{"compound": "SiC", "space_group": "Imm2, no. 44", "system": "at 4 gigapascals", "method": "GFN1-xTB (tight binding)", "atomic volume [Å^3/atom]": 11.9, "experimental value": "SiC (R3m) at ambient pressure: volume 10.35 Å³/atom (diffraction)"}
{"compound": "Ag4IrCu", "space_group": "I422", "method": "HSE06 hybrid DFT", "atomic volume [Å^3/atom]": 17.2}
{"compound": "Y-Zn-Al compound Y4ZnAl3", "space_group": "P4/mmm, no. 123", "method": "r2SCAN meta-GGA", "atomic volume [Å^3/atom]": 23.2}
{"compound": "Mg2BrI3", "space_group": "Pm, no. 6", "system": "+1.5% [010] uniaxial strain", "method": "r²SCAN+rVV10", "atomic volume [Å^3/atom]": 32.8}
{"compound": "LaRh2In2B", "space_group": "P4/mmm", "method": "r2SCAN meta-GGA", "atomic volume [Å^3/atom]": 18.9}
{"compound": "Ni-Al compound NiAl2", "space_group": "Fm-3m, no. 225", "method": "HSE12+SOC", "atomic volume [Å^3/atom]": 14.9}
{"compound": "Ca3InO", "space_group": "Pm-3m", "system": "at 4 GPa", "method": "LAK", "atomic volume [Å^3/atom]": 22.2}
{"compound": "B4Al2PSb5", "space_group": "P3m1, no. 156", "method": "PET-OMat-S (machine-learned potential)", "atomic volume [Å^3/atom]": 20.5}
{"compound": "SiGe7", "space_group": "P-4m2, no. 115", "system": "-1% [110] uniaxial strain", "method": "GFN1-xTB (tight binding)", "atomic volume [Å^3/atom]": 24.0}
{"compound": "barium hafnium oxide (Ba6HfO8)", "space_group": "Fm-3m, no. 225", "method": "r2SCAN meta-GGA", "atomic volume [Å^3/atom]": 20.8}
{"compound": "scandium yttrium gallium nitride (Sc2YGaN4)", "space_group": "R3m, no. 160", "method": "r2SCAN meta-GGA", "atomic volume [Å^3/atom]": 11.7}
{"compound": "Ca2LaTaO6", "space_group": "R-3", "method": "MS0", "atomic volume [Å^3/atom]": 14.5}
{"compound": "sodium thallium sulfide (NaTlS2)", "space_group": "R-3m, no. 166", "method": "BEEF-vdW", "atomic volume [Å^3/atom]": 23.1}
{"compound": "CdPb2SeTe2", "space_group": "I-4m2, no. 119", "method": "PBEsol+SOC", "atomic volume [Å^3/atom]": 39.6}
{"compound": "Ti-Mo compound Ti4Mo", "space_group": "I4/m, no. 87", "method": "PET-OMAD-S (machine-learned potential)", "atomic volume [Å^3/atom]": 16.2}
{"compound": "rubidium potassium rhenium oxide (RbK2ReO4)", "space_group": "I-4, no. 82", "system": "(001)-plane biaxial strain: -0.8%", "method": "DFT (PBEsol)", "atomic volume [Å^3/atom]": 19.1}